As measured, RuO2 (P42/mnm) has a = 4.51, c = 3.11 Å (tetragonal). Calculations on rutile-type RuO2 with DFT (r2SCAN) yield a unit-cell edge length a of 4.500 Å. Experiment gives CaTa4O11 (P6322) a band gap of 4.4 eV (powder). Calculations on calciotantite (CaTa4O11) (structure relaxed at the r²SCAN level) with PBE0 yield a calculated band gap E_g of 5.90 eV. Calculations on In2BP3O12 in #176 with DFT (r2SCAN) yield a binding energy per atom relative to free atoms of 5.36 eV atom⁻¹. Experiment gives Ba3InS4Cl (I4/mcm) a = 8.361, c = 14.381 Å (296 K, diffraction). Calculations on Ba3InS4Cl in #140 with MS2 yield a unit-cell edge length a of 8.376 Å and a unit cell dimension c of 14.451 Å. Experiment gives IrGe (Pnma) a = 5.6, b = 3.494, c = 6.287 Å (295 K, powder X-ray diffraction, on the paper's own axes). With optB86b-vdW, we obtain for IrGe in Pnma a unit-cell edge length a of 5.579 Å, a unit-cell parameter b of 3.601 Å and a unit cell dimension c of 6.276 Å. Experiment gives CrSb2 (Pnnm) a Debye temperature of 281 K (orthorhombic marcasite, single crystal, calorimetric, heat capacity). Calculations on CrSb2 in #58 with RPBE yield a v_L of 4.13 km/s, a speed of sound (shear) of 2.46 km/s and a Debye temperature T_D of 279 K. Experiment gives LiNiPO4 (Pnma) a = 10.03, b = 5.847, c = 4.677 Å (olivine, orthorhombic, single crystal, 300 K, Pnma setting, neutron diffraction, on the paper's own axes). With MS2, we obtain for LiNiPO4 in #62 a unit-cell edge length a of 9.988 Å, a unit-cell parameter b of 5.833 Å and a unit cell dimension c of 4.664 Å. As measured, CsYCdSe3 (Cmcm) has a volume of 30.91 Å³/atom (153 K, diffraction). Calculations on CsYCdSe3 in #63 with DFT-PBEsol yield a volume per atom of 30.5 A^3/atom.